Simulation summary

L12 FePd₃
functional: vdW-DF-cx
atomic volume: 14.1 A^3/atom

Al₂W₃O₁₂ (Pbcn, No. 60)
functional: rev-vdW-DF2
atomic volume: 15.6 A^3/atom

ScAg₂ (I4/mmm, No. 139)
functional: rVV10
atomic volume: 19.2 A^3/atom

mohite (Cu₂SnS₃)
functional: revPBE+D3
atomic volume: 19.4 A^3/atom
experiment: volume = 20.06 Å³/atom (293 K, diffraction)

LaCoGe₃ (I4mm, No. 107)
functional: HSE06+D3
atomic volume: 17.4 A^3/atom
experiment: volume = 18.67 Å³/atom (diffraction)

Fe₂P (P-62m, No. 189)
functional: rev-vdW-DF2
atomic volume: 10.9 A^3/atom
experiment: volume = 10.77 Å³/atom (diffraction)

Ba₂BiInS₅ (Cmc2₁, No. 36)
functional: HSEsol
atomic volume: 26.6 A^3/atom
experiment: volume = 27.36 Å³/atom (293 K, diffraction)

phenacite-type Li₂WO₄
functional: r2SCANh
atomic volume: 13.4 A^3/atom
experiment: volume = 13.61 Å³/atom (diffraction)

Ni₂P (P-62m, No. 189)
functional: B3LYP
atomic volume: 11.3 A^3/atom
experiment: volume = 11.17 Å³/atom (diffraction)

B1 YbTe
functional: vdW-DF-cx
atomic volume: 29.6 A^3/atom
experiment: volume = 32.31 Å³/atom (diffraction)

NbS2Cl2 (C2/m)
functional: r2SCAN
atomic volume: 23.0 A^3/atom
experiment: volume = 21.90 Å³/atom (diffraction)

SrBi2O6 (P-31m)
functional: PBE0
atomic volume: 15.9 A^3/atom
experiment: volume = 15.77 Å³/atom (diffraction)

Cd3As2 (I41/acd)
functional: MACE-MPA-0 (a learned potential that was trained on PBE), at its own relaxed structure and not DFT's
atomic volume: 27.1 A^3/atom
experiment: volume = 25.36 Å³/atom (100 K, diffraction)

Fe₂VSn (Fm-3m, No. 225)
functional: rev-vdW-DF2
atomic volume: 13.3 A^3/atom
experiment: volume = 13.23 Å³/atom (diffraction)

rutile IrO₂
functional: MACE-MPA-0 (a learned potential that was trained on PBE), at its own relaxed structure and not DFT's
atomic volume: 11.1 A^3/atom
experiment: volume = 10.68 Å³/atom (diffraction)

CdI2-type GeI₂
functional: r2SCAN-L
atomic volume: 38.0 A^3/atom
experiment: GeI2 (P-6m2): volume = 32.94 Å³/atom (diffraction)